Calculated properties

a (101̄0)-oriented hexagonal gallium mononitride surface (8.3 Å thick layer) was studied in PBE0@PBE, where its ionization potential (IP) equals 6.90 eV. When GaN (P63mc) is measured, the ionisation energy is 7.5 eV (p-type; sum of electron affinity and band gap).

Within HSE06@PBE, a (1 1 0)-oriented TlCsClBr surface (P4mm, no. 99) (13.7 Å thick layer) is found to have an ionization potential (IP) of 5.77 eV.

a (0 1 0)-oriented ordered Cd₀.₆Zn₀.₄S surface (Cm, no. 8) (8.1 Å thick layer) was studied in HSEsol, where its ionization potential (IP) equals 6.72 eV.

A (1 1 1)-oriented surface of vacancy-ordered double perovskite cesium hexachlorotellurate(IV) (6.2 Å thick layer) was studied in HSE06, where its ionization potential (IP) equals 6.72 eV.

Within HSE06@PBE, a (1 0 0)-oriented tetragonal germanium(IV) oxide surface (11.1 Å thick layer) is found to have an ionization potential (IP) of 9.78 eV.

a (112̄0)-oriented In₂NP surface (P3m1, no. 156) (9.5 Å thick layer) was studied in PBEsol, where its ionization potential (IP) equals 5.06 eV.

The (10-11) surface of TiO2 (P3121) (3.9 Å film) was studied in PBE, where its ionization potential (IP) equals 7.42 eV. Measurements on TiO2 (phase not stated) find an ionisation energy of 7.3 eV.

a (0 1 0)-oriented ordered In₀.₂₅Ga₀.₂₅Al₀.₅N surface (Cm, no. 8) (4.8 Å thick layer) was studied in r²SCAN, where its ionization potential (IP) equals 5.44 eV.

Within r²SCAN, a 2D slab of Zn₂PBr (R3m, no. 160) (1-layer) (remark: doubtful) is found to have an ionization potential (IP) of 4.19 eV.

Within PBEsol, a (0 1 0)-oriented TaTlS₃ surface (Pnma, no. 62) (7.1 Å thick layer) is found to have an ionization potential (IP) of 5.94 eV.

a (0 1 0)-oriented AlB₂N₃ surface (Cm, no. 8) (5.3 Å thick layer) was studied in LDA, where its ionization potential (IP) equals 5.46 eV.

The (11-20) surface of Mg4CdSe5 (R3m) (6.4 Å film) was studied in LAK, where its ionization potential (IP) equals 6.24 eV.

Within rVV10, a 2D slab of rhombohedral tungsten(IV) sulfide (1-layer) is found to have an ionization potential (IP) of 5.82 eV. When WS2 (R3m) is measured, the ionisation energy is 5.74 eV (film, 1 layer).

Within PBE, a (1 1 0)-oriented zinc-blende mercury(II) telluride surface (11.8 Å thick layer) is found to have an ionization potential (IP) of 4.92 eV. When HgTe (F-43m) is measured, the ionisation energy is 5.5 eV (photoelectric threshold).

The (11-20) surface of wurtzite AlSb (P63mc) (6.6 Å film) was studied in PBE, where its ionization potential (IP) equals 5.03 eV. In the lab, AlSb (F-43m) shows an ionisation energy of 5.2 eV.

A sheet of Sb2Te3 (R-3m) (2 layers) was studied in HSE06, where its ionization potential (IP) equals 4.83 eV.